With GW (G₀W₀@PBE), we obtain for erniggliite (Tl2As2SnS6) a calculated band gap of 1.7 eV. Measurements on it find a band gap of 1.68 eV (powder, diffuse reflectance).
With r2SCAN+D3(BJ), we obtain for cubic carbon (space group No. 227) (+1% biaxial strain in the (111) plane, other dimensions held) a calculated band gap of 4.3 eV. Measurements on unstrained C (diamond, Fd-3m) find a band gap of 5.5 eV (298 K).
Calculations on orthorhombic SrCuPt (space group No. 74) with DFT (PBE) yield a calculated band gap of 0.0 eV.
Calculations on orthorhombic lithium trisulfide (space group No. 36) with DFT (r2SCAN) yield a calculated band gap of 1.8 eV.